| crystal | symmetry | system | measured | functional | remark | result |
|---|---|---|---|---|---|---|
| rhombohedral C2 Si1 Ti1 | R3m | scandium substituting for titanium, under -1% of biaxial strain in the (0001) plane (on the ordered crystal's own axes), 1 in 16 | - | DFT (PBEsol) | - | lattice constant a 3.138 Å; lattice constant c 16.14 Å; mean distance from the doped site to its 4 nearest neighbours 2.136 Å; change in volume per atom 0.420 % |
| cubic perovskite SrTiO3 | - | nickel substituting for titanium, 1 in 8 | - | mBJ | - | calculated gap between filled and empty levels 1.089 eV |
| NiIn2 | I4/mcm | (100) surface, 9.5 Å film | - | DFT (PBE) | - | work function 3.90 eV |
| sinoite (Si2N2O) | - | arsenic substituting for oxygen, 1 in 6 | - | PBEsol+D3 | doubtful: it includes the strain energy of another functional's geometry | substitution energy 6.67 eV |
| monoclinic Ga2 In1 Se3 | Cm | - | - | r2SCAN+D3(BJ) | - | lattice constant a 19.96 Å; lattice constant b 3.835 Å; lattice constant c 8.498 Å; density 5.199 g/cm³; mean distance to the nearest neighbour 2.498 Å; β of the conventional cell 105.3 ° |
| monoclinic Au3 Cu3 Ni2 | P2/m | - | - | DFT-LDA | - | volume 12.9 Å³ per atom |
| tetragonal Mg1 O4 Sn3 | I4mm | - | - | SevenNet-0+D3(BJ) (machine-learned potential) | - | bulk modulus 26 GPa |
| orthorhombic Cd8 S7 Se1 | Cmmm | neutral sulfur-site vacancy (site 2 of 3), 32-atom cell, from the pure elements | - | r2SCAN meta-GGA | - | formation energy 2.85 eV |
| rhombohedral Al1 B1 N1 Sb1 (11-20) | R3m | 6.8 Å film | - | DFT-LDA | - | electron affinity 4.19 eV |
| B1 AlN (110) | - | 8.6 Å film | - | SCAN | - | surface energy 3.54 J/m² |
| trigonal C2 Si1 Ta1 | P3m1 | - | - | DFT-LDA | - | density of states within about 0.4 eV of the Fermi level 0.248 states/eV per atom |
| C1b NiMnSb | - | neutral manganese antisite on the nickel site, 24-atom cell | - | DFT (PBEsol) | doubtful | mean outward shift of the defect site's first shell of neighbours 0.001 Å; largest shift of a host atom 0.026 Å |
| rhombohedral Co1 Mg1 O2 | R-3m | - | - | DFT (PBE) | - | density of states within about 0.4 eV of the Fermi level 0.558 states/eV per atom; spin polarisation near the Fermi level -99.41 %; largest spin moment on one atom 2.526 μB |
| hexagonal Nb1 Se2 | P63/mmc | 2D sheet, 4 layers | - | vdW-DF-C09 | - | density of states within about 0.2 eV of the Fermi level 0.921 states/eV per atom |
| orthorhombic Cu2 Ge1 O4 | Fddd | indium substituting for germanium, 1 in 4 | - | DFT (PBEsol) | doubtful | substitution energy 1.12 eV |
| epsilon-Ag3Sn (100) | - | 9.5 Å film | - | PBE+D3 | - | density of states within about 0.2 eV of the Fermi level 0.269 states/eV per atom |
| tetragonal Al4 Cu1 Ti1 (100) | P4/nmm | 6.0 Å film | - | PET-OMat-S (machine-learned potential) | - | surface energy 1.05 J/m² |
| CoRu | Cmcm | - | - | DFT (PBEsol) | - | lattice constant a 2.557 Å; lattice constant b 9.335 Å; lattice constant c 3.915 Å; density 11.38 g/cm³; mean distance to the nearest neighbour 2.392 Å; shortest distance between two atoms 2.324 Å |
| Li1 Nb1 O3 | - | thin (10-11)-oriented layer, about 9 Å thick, with Se for the outermost O | - | DFT-LDA | - | electron affinity 4.82 eV |
| 6H-ZnS (10-10) | P63mc | 4.4 Å film | - | DFT (PBE) | - | surface energy 0.73 J/m² |
| trigonal In4 S2 Se1 Te1 | P3m1 | neutral indium antisite on the sulfur site (site 1 of 2), 32-atom cell | - | PBE+D3(BJ) | - | mean outward shift of the defect site's first shell of neighbours 0.040 Å; largest shift of a host atom 0.079 Å |
| BiSbBr6 | C2 | - | - | PBE+D3(BJ) | - | volume 34.7 Å³ per atom |
| TiS2 | I41/amd | - | - | DFT (PBEsol) | - | lattice constant a 6.799 Å; lattice constant c 9.615 Å |
| Zr2HfGeO8 | I-4 | N substituting for O (3-fold site), 1 in 16 | - | DFT (PBE) | - | net spin moment of the cell 1 μB; largest spin moment on one atom 0.261 μB |
| ferroelectric orthorhombic ZrO2 (100) | - | 10.5 Å film | - | DFT (PBEsol) | doubtful: a label or description may not fit the structure that was computed | ionization potential 7.34 eV |
| Mg2GeSiN4 | Pc | - | - | HSE06@PBE | - | calculated band gap 4.65 eV |
| tetragonal Hf1 O8 Si2 Zr1 | I-4 | - | - | HSE06 hybrid DFT | - | calculated widest gap near the Fermi level 6.189 eV; calculated gap between filled and empty levels 6.189 eV |
| Sn2S3Te | P21/m | - | - | PET-OMAD-S+D3(BJ) (machine-learned potential) | - | volume 22.9 Å³ per atom |
| B2 RbCl (110) | - | 13.7 Å film | RbCl (Fm-3m): electron affinity 0.5 eV (film, photoelectric yield with synchrotron radiation) | DFT (PBEsol) | - | electron affinity 1.16 eV |
| monoclinic Hf1 Si2 Ti1 | P21/m | niobium substituting for hafnium, 1 in 8 | - | r2SCAN meta-GGA | - | density of states within about 0.4 eV of the Fermi level 0.340 states/eV per atom |
| trigonal Pb6 S5 Se1 | P-3m1 | - | - | DFT (PBEsol) | - | lowest optical phonon at the zone centre (negative if imaginary) 30.08 cm⁻¹ |
| hexagonal La1 Li4 Rb1 (11-20) | P6/mmm | 7.8 Å film | - | DFT (PBEsol) | - | mean distance to the nearest neighbour 3.189 Å; distance between the film's outermost nuclei 6.166 Å; shortest distance between two atoms 2.898 Å |